DFT results

Calculations on HfFe$_2$Ge (Fm-3m, #225) with DFT-LDA yield an atomic volume of 12.6 Å3/atom.
Calculations on Ba$_2$ScBiO$_2$Te$_3$ (Cm, #8) with MACE-MPA-0 (machine-learned potential) yield an atomic volume of 29.3 Å3/atom.
Calculations on La$_6$In$_2$C (Fm-3m, #225) (at 6 GPa) with DFT (PBEsol) yield an atomic volume of 25.5 Å3/atom.
With MS-B86bl, we obtain for Sc$_2$SbO$_2$ (I4/mmm, #139) an atomic volume of 17.0 Å3/atom.
Calculations on Al$_6$N$_5$As (R3, #146) with DFT (PBEsol) yield an atomic volume of 12.0 Å3/atom.
With PET-MAD-S 1.6 (machine-learned potential), we obtain for rock-salt SnS (Fm-3m) (at 1.5 GPa) an atomic volume of 24.1 Å3/atom. Measurements on SnS (Fm-3m) at ambient pressure find a volume of 24.39 Å³/atom (diffraction).
Calculations on COS (R3m, #160) (at 2 GPa) with r2SCAN+D3(BJ) yield an atomic volume of 17.6 Å3/atom.
With r2SCAN meta-GGA, we obtain for Nb$_2$Co$_2$GaP (I-42d, #122) an atomic volume of 14.6 Å3/atom.
Calculations on Ba$_2$SnTe$_3$ (P-3m1, #164) with HSE06 hybrid DFT yield an atomic volume of 39.8 Å3/atom.
With HSE06 hybrid DFT, we obtain for RbCN (R3m) an atomic volume of 22.6 Å3/atom.
Calculations on BaRu2SbP (I4mm) with r2SCAN meta-GGA yield an atomic volume of 22.5 Å3/atom.
Calculations on F (R-3m, #166) (at 2 GPa) with r2SCAN+D3(BJ) (remark: doubtful: two programs disagree under rVV10) yield an atomic volume of 12.3 Å3/atom.
With MS0, we obtain for Mg$_2$LaBiO$_6$ (R3, #146) an atomic volume of 12.6 Å3/atom.
With SevenNet-l3i5 (machine-learned potential), we obtain for FeCo$_2$Ni (P2/m, #10) an atomic volume of 11.2 Å3/atom.
With DFT (PBEsol), we obtain for MnGe2 (P4/mmm) (spins alternating (110) planes) an atomic volume of 14.4 Å3/atom.
With DFT (PBEsol), we obtain for rhombohedral BiFeO$_3$ (R3c, #161) an atomic volume of 12.1 Å3/atom. As measured, it has a volume of 12.46 Å³/atom (298 K, diffraction).
Calculations on Au$_2$Pb$_5$ (R-3m, #166) (at 1 GPa) with DFT (PBEsol) yield an atomic volume of 27.9 Å3/atom.
With PET-OMat-S (machine-learned potential), we obtain for inverse trirutile WV$_2$O$_6$ (+1.5% uniaxial strain along [100]) an atomic volume of 11.3 Å3/atom. Measurements on unstrained WV2O6 (P42/mnm) find a volume of 10.54 Å³/atom (diffraction).
With DFT (PBEsol), we obtain for Ga$_2$B$_5$N$_6$P (R3m, #160) (+1% biaxial strain in the (0001) plane) an atomic volume of 8.3 Å3/atom.
Calculations on Hg$_2$SiS$_4$ (I-42m, #121) with PBEsol+D3(BJ) yield an atomic volume of 22.9 Å3/atom.
Calculations on TeSe3O8 (C2) with MACE-MPA-0 (machine-learned potential) yield an atomic volume of 15.8 Å3/atom.
With DFT (PBEsol), we obtain for PtB (Cmcm, #63) an atomic volume of 10.6 Å3/atom. When PtB (P63/mmc) is measured, the volume is 9.91 Å³/atom (diffraction).
Calculations on Sn$_3$Si (Imm2, #44) with SOGGA yield an atomic volume of 30.2 Å3/atom.
With DFT (PBEsol), we obtain for Cd2AuZn3 (R-3m) an atomic volume of 16.7 Å3/atom.